Calculated properties

- CsAgBr2 (P4/nmm): r2SCAN volume 36.1 Å³/atom; vs experiment: CsAgBr2 (Cmcm): volume 33.86 Å³/atom (diffraction)
- In2Ga3P5 (Cm), -2.4% uniaxial strain along [010]: SevenNet-0+D3(BJ) (machine-learned potential) volume 21.9 Å³/atom